Simulation summary

r2SCAN predicts that the Ba-Cu-In compound BaCuIn₃ (No. 119) has a density of states within about 0.2 eV of the Fermi energy of 0.399 states/eV per atom.

HSE06 gives gallium(III) phosphate (GaPO₄) (No. 63) (lattice fixed to that of GaVO₄) a calculated Eg^dir of 4.314 eV. When unstrained GaPO4 (P3121) is measured, the band gap is 7.1 eV.

PBEsol gives the gallium aluminum antimonide Ga₂AlSb₃ (No. 156) (remark: without LO-TO splitting) a top zone-centre optical mode of 324 cm-1.

r2SCAN gives LiAuH2 (R-3m) (-3% uniaxial strain along [0001]) a V/N of 10.5 Å³ per atom.

r²SCAN+D3(BJ)-ATM gives Hf3C2O (P-3m1) a calculated VBM–CBM gap of 0.00 eV.

PBEsol predicts that Ge₂MgP₄Zn (No. 82) (remark: doubtful) has an average ε∞ of 11.16 and a long-wavelength refractive index n∞ averaged over polarisation directions of 3.341.

LDA gives the hafnium chromium nitride Hf₂CrN (No. 166) a density of states within about 0.2 eV of the Fermi energy of 0.965 states/eV per atom, a mean Fermi velocity ⟨vF⟩ of 2.578 10⁵ m/s, a spin polarization near EF of -17.44 % and a max. atomic spin moment ms of 2.187 μB.

optB86b-vdW gives Mo5W (P4/mmm) a V/N of 15.6 Å³ per atom.

LDA gives BeGe₂PSb₃Zn (No. 1) (remark: doubtful: the gap is so narrow that the bands may be crossed or inverted) a calculated VBM–CBM gap of 0.10 eV.

PET-MAD-S 1.6 (machine-learned potential) gives Rb2AcYTe3S (Pm) a V/N of 37.7 Å³ per atom.

PET-OMat-S (machine-learned potential) predicts that C₆Si₅W (No. 21) has a K0 of 200 GPa.

LDA+SOC gives SnWSe2Te2 (P3m1) a density of states within about 0.2 eV of the Fermi energy of 0.307 states/eV per atom.

LDA gives Cd2OS (P3m1) (at 0.5 GPa) a softest optical mode frequency at q = 0 (negative if unstable) of 35.46 cm-1.

LDA predicts that CsRbSn2O3 (R-3m) (-2.4% biaxial strain in the (10-10) plane, other dimensions held) has a softest optical mode frequency at q = 0 (negative if unstable) of 35.57 cm-1.

LDA predicts that In₂STe (No. 31) (under uniaxial strain of +2% in the [001] direction) (remark: doubtful: it relaxed to a cell whose proportions differ from the given one's by over 8%) has an E_strain of 2.627 meV per atom and a uniaxial tensile stress (negative in compression) of 1.537 GPa.

r²SCAN+SOC gives La₄N₂Te₃ (No. 15) a formation enthalpy of -1.88 eV atom⁻¹.